PET-OMAD-S (machine-learned potential) run on Sr₂BeP₂ (space group Cmc2₁) finished: volume = 23.9 Å³ per atom
MACE-MPA-0 (machine-learned potential) run on ordered Mo₀.₅W₀.₅Ni₃Ga₂ (space group I4/mmm) finished: volume = 12.6 Å³ per atom
PBEsol run on Nb₄Pt₅ (space group I4/mmm) finished: volume = 16.0 Å³ per atom
r2SCAN run on full-Heusler YPd₂Sn finished: volume = 19.2 Å³ per atom; vs observed: volume 18.81 Å³/atom (diffraction)